We ran DFT (PBEsol) on orthorhombic Sc5Al3N8 [No. 71] and found that its formation energy is -1.67 eV per atom.
When orthorhombic BaSeBr [No. 71] is calculated with DFT (PBEsol), the lowest q = 0 optical phonon frequency ν_opt (minus sign if imaginary) is 41.80 cm^-1, the average high-frequency dielectric constant is 4.055 and the isotropically averaged refractive index n(λ → ∞) is 2.014.
Experiment gives Fe3Ge (P63/mmc) a volume of 12.21 Å³/atom (diffraction). When cubic Fe3Ge [No. 223] is calculated with DFT (PBEsol), the volume is 11.7 A^3/atom.
We ran RPA@r2SCAN on cubic Ti3Sn [No. 223] and found that its formation energy is -0.32 eV per atom.
We ran DFT (PBEsol) on tetragonal IrRhCu2 [No. 99] and found that its θD^el is 393.4 K.
We ran DSH on rhombohedral BaSiF6 (barium fluosilicate) [No. 166] and found that its computed bandgap energy is 13.86 eV.
In the lab, Se (P3121) at ambient pressure shows a band gap of 1.8 eV (298 K). When Se [C2/m] (at 2 GPa) is calculated with HSE06+D3(BJ), the computed bandgap energy is 0.00 eV.
We ran DFT (r2SCAN) on orthorhombic La2Ni8AlSi [No. 71] and found that its volume is 14.4 A^3/atom.
We ran DFT (r2SCAN) on Ca2Li3Ga [Cm] and found that its ρ_calc is 1.898 g/cm³, its average nearest-neighbour interatomic distance is 2.835 Å, its lattice parameter along the a axis is 10.85 Å, its lattice constant b is 4.949 Å, its cell length c is 7.693 Å and its interaxial angle β in the conventional cell is 133.7 deg.
We ran DFT (PBEsol) on tetragonal Pb3SnSeTe3 [No. 123] (+3% equibiaxial strain in (001)) and found that its lowest q = 0 optical phonon frequency ν_opt (minus sign if imaginary) is -58.29 cm^-1.
Measurements on HgS (cinnabar, P3121) find a highest zone-centre phonon of 347.6 cm⁻¹ (powder, Raman spectroscopy). When wurtzite mercury(II) sulfide is calculated with rev-vdW-DF2 (remark: without LO-TO splitting), the top zone-centre optical mode is 273 cm^-1.
We ran MACE-MPA-0 (machine-learned potential) on monoclinic Al2B2NAs3 [No. 8] and found that its lowest q = 0 optical phonon frequency ν_opt (minus sign if imaginary) is 75.09 cm^-1.
When tetragonal SrPd2As2 [No. 139] is calculated with HSE12s, the density of states within about 0.2 eV of the Fermi energy is 0.319 states/eV per atom.
We ran vdW-DF3-opt2 on rhombohedral CdCu3O4 [No. 160] and found that its volume is 12.4 A^3/atom.
We ran mBEEF on tetragonal SrAg2P4 [No. 139] (remark: doubtful: it includes the strain energy of another functional's geometry) and found that its formation energy is -0.23 eV per atom.
When trigonal Ga2SeS [No. 156] is calculated with r2SCAN+D3(BJ), the lattice parameter along the a axis is 3.668 Å, the cell length c is 15.79 Å, the ρ_calc is 4.523 g/cm³, the average nearest-neighbour interatomic distance is 2.392 Å, the shortest bond length from Ga to its first coordination sphere is 2.353 Å and the longest center-to-vertex distance in the Ga coordination polyhedron is 2.432 Å.